Within SevenNet-l3i5 (machine-learned potential), NiPdGe in P-62m is found to have a volume of 14 Å³ per atom.
Within DFT-PBE, Na2Pd3Ni3Ge4 in P6/mmm (-0.5% uniaxial strain along [0001]) is found to have a volume of 17 Å³ per atom.
Within rev-vdW-DF2, ScGe2SbTe5 in P3m1 (+2% biaxial strain in the (0001) plane) is found to have a volume of 30 Å³ per atom.
GeSiO₄ in P4̄2₁m, #113 was studied in CHGNet 0.3.0 (machine-learned potential), where its volume equals 9 Å³ per atom.
In the lab, ZrSiO4 (I41/amd) shows a volume of 10.86 Å³/atom (diffraction). Within DFT-PBE, zirconium silicate in F4̄3m, #216 is found to have a volume of 24 Å³ per atom.
Within PET-OMat-S (machine-learned potential), MnFe₂ in P3̄m1, #164 (remark: not the ground state) is found to have a volume of 11 Å³ per atom.
Within DFT-PBEsol, Al₂Pt₄CoMn in R3̄m, #166 is found to have a volume of 14 Å³ per atom.
MgCaF₄ in Cmmm, #65 (uniaxial strain ε = +3.6% along [100]) was studied in DFT-PBE, where its volume equals 14 Å³ per atom.
SnGe in P63mc was studied in DFT-r2SCAN, where its volume equals 29 Å³ per atom.
WGeSiO6 in P2 (at 6 GPa) was studied in DFT (LDA), where its volume equals 13 Å³ per atom.
Within SevenNet-l3i5 (machine-learned potential), strontium magnesium niobate in P3̄m1, #164 is found to have a volume of 13 Å³ per atom.
Within rev-vdW-DF2, Pd₃Rb₂Se₄ in Fddd, #70 is found to have a volume of 27 Å³ per atom.
Within optB88-vdW, GaTlSTe in Fmmm, #69 is found to have a volume of 28 Å³ per atom.
MgBrI in P3m1, #156 (uniaxial strain ε = -1.6% along [112̄0]) was studied in PBE+D3(BJ), where its volume equals 30 Å³ per atom.
titanium aluminide in P6̄m2, #187 was studied in EAM (force field), where its volume equals 18 Å³ per atom.
Within SevenNet-0+D3(BJ) (machine-learned potential), Sn₂CdMgO₆ in R3, #146 (under biaxial strain of -0.5% in the (0001) plane) is found to have a volume of 12 Å³ per atom.
In the lab, TiRu (Pm-3m) shows a volume of 14.42 Å³/atom (diffraction). TiRu in Pm3̄m, #221 was studied in DFT-PBEsol, where its volume equals 14 Å³ per atom.
Hf₂CaSrO₆ in I4̄2m, #121 was studied in DFT-r2SCAN, where its volume equals 13 Å³ per atom.
Within PBE+D3, GaInAsSb in Pmm2, #25 is found to have a volume of 29 Å³ per atom.
InAuCl₄ in R3̄m, #166 was studied in PET-OMat-S+D3(BJ) (machine-learned potential), where its volume equals 25 Å³ per atom.
PtPdSe₂ in R3m, #160 was studied in rev-vdW-DF2, where its volume equals 20 Å³ per atom.
In the lab, unstrained Hf3N4 (I-43d) shows a volume of 10.75 Å³/atom (diffraction). Within DFT-PBE, Th3P4-type hafnium(IV) nitride (under biaxial strain of +1% in the (111) plane) is found to have a volume of 11 Å³ per atom.
Within DFT-r2SCAN, Cd₃STe₂ in Cm, #8 (under biaxial strain of -2.4% in the (001) plane) is found to have a volume of 31 Å³ per atom.
GaAgY₂ in P4/mmm, #123 (P = 1.5 GPa) was studied in LAK, where its volume equals 24 Å³ per atom.
Pb2GeSi5 in Cmm2 was studied in DFT-PBE, where its volume equals 25 Å³ per atom.
In the lab, BaFCl (P4/nmm) shows a volume of 23.25 Å³/atom (diffraction). BaFCl in P4/nmm was studied in DFT-r2SCAN, where its volume equals 23 Å³ per atom.
HgCd₂S₂Te in P3m1, #156 was studied in PBE+D3(BJ), where its volume equals 28 Å³ per atom.
Within DFT-PBEsol, Ba2TiSnO6 in Amm2 is found to have a volume of 14 Å³ per atom.
AlB₂N₃ in Cmc2₁, #36 (under biaxial strain of +1.6% in the (010) plane) was studied in MACE-MPA-0 (machine-learned potential), where its volume equals 8 Å³ per atom.
TiZr in Pm3̄m, #221 (P = 15 GPa) was studied in rSCAN, where its volume equals 17 Å³ per atom.
Within PBE+D3(BJ), Ta₃SeI₇ in P6₃mc, #186 (P = 8 GPa) is found to have a volume of 26 Å³ per atom.
When HfSiO4 (I41/amd) is measured, the volume is 10.73 Å³/atom (diffraction). hafnium silicate in P2₁, #4 was studied in DFT-PBEsol, where its volume equals 10 Å³ per atom.